## 3C-SiC [F-43m], +1.5% biaxial strain in the (001) plane
PBEsol results
cell volume per atom: 10.6 A^3/atom
measured: unstrained SiC (F-43m): volume 10.35 Å³/atom (diffraction)

## Ag2SnBr6 [Fm-3m]
PET-OMat-S+D3(BJ) (machine-learned potential) results
cell volume per atom: 29.3 A^3/atom

## Cu3BiS3 [P212121], -1.2% biaxial strain in the (100) plane
PET-OMAD-S+D3(BJ) (machine-learned potential) results
cell volume per atom: 16.8 A^3/atom
measured: unstrained Cu3BiS3 (P212121): volume 19.26 Å³/atom (diffraction)

## LiAuSb [F-43m], uniaxial strain ∥ [110]: -1.5%
PET-MAD-S 1.6 (machine-learned potential) results
cell volume per atom: 21.6 A^3/atom

## InAlNSb [R3m]
WC results
cell volume per atom: 21.8 A^3/atom

## Mn3Ni3SbP2 [P-6], +1.2% biaxial strain in the (0001) plane
PBE results
cell volume per atom: 12.8 A^3/atom

## Ba4Hf3ZrS12 [P-1]
PBEsol results
cell volume per atom: 23.9 A^3/atom

## hcp Pd [P63/mmc], -2% biaxial strain in the (10-10) plane
PBEsol results
cell volume per atom: 14.4 A^3/atom
measured: unstrained Pd (Fm-3m): volume 14.75 Å³/atom (diffraction)

## cobaltous chloride [I-42d]
MACE-MPA-0 (machine-learned potential) results
remark: not the ground state
cell volume per atom: 28.7 A^3/atom
measured: CoCl2 (R-3m): volume 21.09 Å³/atom (diffraction)

## PtIn2 [I4/mcm]
PBE results
cell volume per atom: 21.2 A^3/atom
measured: PtIn2 (Fm-3m): volume 21.37 Å³/atom (diffraction)

## Na2TiWO6 [P4/mmm]
PBEsol results
cell volume per atom: 11.5 A^3/atom

## KHg [P-1]
PBEsol results
cell volume per atom: 35.8 A^3/atom
measured: volume 36.73 Å³/atom (diffraction)